Computed values

Compound & Symmetry & Method & Atomic volume [Å3/atom] & observed \\
\hline
ordered Ta0.5Nb0.5Zn & P4mm & DFT (r2SCAN) & 16.6 & - \\
BaAuGe & P-6m2 & DFT (r2SCAN) & 28.3 & - \\
Zr2TaVNb12 & Imm2 & MACE-MPA-0 (machine-learned potential) & 18.5 & - \\
Cs2K2CdP2 & R-3m & DFT (r2SCAN) & 41.1 & - \\
Hf5TiNi4Zn2 & I4/mmm & PET-OMat-S (machine-learned potential) & 16.2 & - \\
YScCS & P63mc & DFT (r2SCAN) & 17.3 & - \\
YHOS & P21/m & DFT (PBEsol) & 15.0 & - \\
La2NiPtSn & Pm & DFT (r2SCAN) & 24.1 & - \\
LiBi3O4At2 & Amm2 & DFT (PBEsol) & 21.1 & - \\
MgHgZn2Se2S2 & Cm & SevenNet-l3i5 (machine-learned potential) & 24.3 & - \\
InAl3BAs5 & R3m & PET-OMAD-S (machine-learned potential) & 22.1 & - \\
LaPdZnGe2 & I-4m2 & DFT (PBEsol) & 18.8 & - \\
ordered Cd0.75Zn0.25S0.5Te0.5 & P3m1 & DFT (PBEsol) & 27.7 & - \\
vacancy-ordered double perovskite cesium hexabromostannate & - & PET-MAD-S 1.6+D3(BJ) (machine-learned potential) & 35.0 & - \\
Li2O & Pnma & DFT (r2SCAN) & 7.6 & Li2O (Fm-3m): volume 8.23 Å³/atom (diffraction) \\
Mg4Nb4FeRu3Ni4 & P-43m & DFT (PBEsol) & 14.1 & - \\
ordered Al0.5Ga0.5B2 & Immm & DFT (r2SCAN) & 8.9 & - \\
Zr4InC2S & P-6m2 & SevenNet-0 (machine-learned potential) & 17.1 & - \\
HfNi6Ge6 & P6/mmm & PET-OMat-S (machine-learned potential) & 13.6 & - \\
Ta4Au & Fmmm & DFT (r2SCAN) & 17.9 & - \\
MnFe2 & Fmmm & DFT (PBEsol) & 10.7 & - \\
Sr4CrMoO8 & Cmmm & DFT (r2SCAN) & 13.6 & - \\
Fe10CoNi & P-1 & hybrid DFT (HSE06) & 12.1 & - \\
PtInF6 & C2/m & rVV10 & 14.5 & - \\
Mg3TiCo3Rh & I212121 & DFT (r2SCAN) & 13.4 & - \\
Pb3GeSn8S8Te2Se2 & Cm & DFT (r2SCAN) & 28.9 & - \\
Ca2Ag2Zn & C2/m & DFT (PBEsol) & 23.0 & - \\
RuO2 (ruthenium dioxide) & C2/m & DFT (r2SCAN) & 11.1 & RuO2 (P42/mnm): volume 10.45 Å³/atom (diffraction) \\
1T-niobium disulfide & - & rev-vdW-DF2 & 19.0 & - \\
ZrIrAs & P-62m & PET-MAD-S 1.6 (machine-learned potential) & 16.6 & - \\
HfTe & P-6m2 & PET-OMat-S (machine-learned potential) & 23.6 & - \\
Ba4Sr3Ca2 & C2/m & PET-OMAD-S (machine-learned potential) & 51.1 & - \\